Computed values

Within GGA-PBEsol, chlorine at the oxygen position (4-fold site) in MgCuVO$_{4}$ (Cmcm) (substituted fraction x = 1/16) is found to have a total spin moment m$_{s}$ of the cell of 1 μ_B and a maximum local spin moment of 0.639 μ_B.

HfZrNb$_{2}$N$_{4}$ (P3m1) was studied in HSEsol, where its DOS near E$_{F}$ (about ±0.2 eV) equals 0.164 states/eV per atom.

Sn$_{4}$Te$_{3}$Se (Pm-3m) was studied in r²SCAN, where its volume per atom equals 31.1 Å³/atom.

Within r²SCAN, arsenic at the tellurium position in AgGaSeTe (I2$_{1}$2$_{1}$2$_{1}$) (substituted fraction x = 1/8) is found to have a substitution energy of 1.07 eV.

The (110) surface of CrMnRuSb (F-43m) (4.3 Å film) was studied in GGA-PBEsol (remark: doubtful: the cells may be in different spin or electronic states, so their differences needn't come from the stated change), where its E$_{surf}$ equals 1.90 J m⁻².

Within rVV10, a 2D sheet of VPt$_{3}$S$_{2}$Se$_{6}$ (Pm) (1L) (remark: doubtful: the gap is so narrow that the bands may be crossed or inverted) is found to have a calculated band gap of 0.09 eV.

NaO (Immm) was studied in r2SCAN+rVV10, where its volume per atom equals 12.7 Å³/atom. Experimentally, NaO (P-62m) has a volume of 12.40 Å³/atom (diffraction).

Nickel at the palladium position in Pd$_{6}$Cu$_{2}$B (Fm-3m) (substituted fraction x = 1/24) was studied in HSE, where its substitution energy equals 0.78 eV.

Within rMS-RPBEl, a neutral platinum vacancy (site 2 of 5) in WRhPt$_{14}$ (P4/mmm) (supercell of 32 atoms) is found to have a DOS near E$_{F}$ (about ±0.4 eV) of 1.188 states/eV per atom.

Within SOGGA11, a neutral scandium vacancy in ScCoPdZn (F-43m) (supercell of 32 atoms) is found to have a DOS near E$_{F}$ (about ±0.4 eV) of 0.631 states/eV per atom.

Ag$_{2}$CdSiS$_{4}$(1 0 0) (I-42m) (thickness t = 8.3 Å) was studied in r²SCAN, where its EA equals 5.47 eV.

Sc substituting for Ti in TiV5W2 (I4/mmm) (1 in 4) was studied in HSE (remark: doubtful: it includes the strain energy of another functional's geometry), where its substitution energy equals 1.17 eV.

Within r²SCAN, W$_{6}$Ni$_{7}$ (R-3m) is found to have a DOS near E$_{F}$ (about ±0.4 eV) of 1.019 states/eV per atom.

Within SCAN+rVV10, CrRh$_{3}$(3 1 1) (Pm-3m) (thickness t = 6.8 Å) (remark: doubtful) is found to have a work function φ of 4.63 eV.

N substituting for C (site 5 of 7) in Ti3TaNb3C7 (R3m) (4.76% N) was studied in vdW-DF, where its DOS near E$_{F}$ (about ±0.4 eV) equals 0.314 states/eV per atom.

Within HSE12s, Sn$_{2}$GeSi(0 0 1) (P2$_{1}$/m) (film thickness: 7.0 Å, termination: H) is found to have a calculated band gap of 1.33 eV.

Within MACE-MPA-0 (machine-learned potential), Co$_{6}$Al$_{3}$Ga$_{5}$ (Pm) is found to have a mixing energy relative to Co$_{3}$Ga$_{4}$ and Co$_{3}$Al$_{4}$ in the R-3m structure of 0.462 meV/atom.

Within GGA-PBEsol, Zr$_{2}$Zn$_{3}$(1 1 0) (Fdd2) (thickness t = 7.7 Å) is found to have a work function φ of 3.41 eV.

Within rev-vdW-DF2, SrCuAs (P-6m2) is found to have a calculated band gap of 0.00 eV.

Within HSE, a neutral Zn vacancy (site 1 of 2) in PdZn3 (I4/mmm) (36-atom cell) is found to have a DOS near E$_{F}$ (about ±0.4 eV) of 0.220 states/eV per atom.

Within HSE, Ti$_{3}$W(0 0 1) (Cmcm) (thickness t = 4.4 Å) is found to have a calculated band gap of 0.00 eV.

Within r²SCAN, K$_{2}$CdGeSe$_{4}$ (I-42m) is found to have a calculated E$_{g}$ (direct) of 2.252 eV.

Within HSE, CsRb$_{3}$Cd$_{4}$O$_{2}$Se$_{4}$ (P1) is found to have a theoretical density of 4.938 g cm⁻³, a mean nearest-neighbour (NN) spacing of 2.545 Å, a lattice constant a of 7.015 Å, a lattice parameter b of 7.646 Å, a c lattice constant of 8.674 Å and an average nearest-neighbor distance around Cs (CN = 2) of 3.152 Å.

Within GGA-PBEsol, Cd substituting for Al (site 2 of 4) in Al4HfZr2C6 (R3m) (1 in 16) is found to have a substitution energy of 3.18 eV.